Calculated properties

Task: estimate the HSEsol result for LiCrPBr(11-20) in No. 156 (3.5 Å film).
Answer: total magnetic moment per atom 0.75 Bohr magnetons per atom

Q: What does r2SCAN give for Y2AlSi2(100) in No. 71 (8.2 Å film)?
A: The γ_surf is 1.49 J/m2.

Task: estimate the MACE-MPA-0 (machine-learned potential) result for Pt2STe in R3m (remark: doubtful: it includes the strain energy of another functional's geometry).
Answer: ΔE_f -0.28 eV/atom

Q: What does rev-vdW-DF2 give for Ge2As2Te5 in No. 164?
A: The lattice parameter a is 4.144 angstrom and the lattice constant c is 16.71 angstrom.
In the lab, it shows a = 4.084, c = 17.01 Å (trigonal).

Q: What does rev-vdW-DF2 give for a neutral Se vacancy defect in Mo2SeTe3 in No. 156 (24-atom cell)?
A: The average outward movement of the atoms coordinating the defect site is -0.027 angstrom and the largest displacement of a host atom is 0.036 angstrom.

Q: What does r2SCAN give for a W atom occupying a Zr lattice site in HfZrN2 in No. 2 (1 in 8)?
A: The electronic density of states near the Fermi level (within about 0.4 eV) is 0.291 states/eV per atom.

Q: What does LDA give for AlN in No. 225 (remark: doubtful: it includes the strain energy of another functional's geometry)?
A: The ΔE_f is -1.84 eV/atom.
In experiments on AlN (hexagonal, P63mc), the formation enthalpy is -318.6 kJ/mol, or -1.651 eV/atom.

Q: What does PBE+D3(BJ) give for a two-dimensional crystal of InTe in No. 194 (3 layers)?
A: The calculated band gap is 0.69 eV.
Measurements on InTe (P63/mmc) find a band gap of 2.1 eV (film, 1 layer, scanning tunnelling spectroscopy).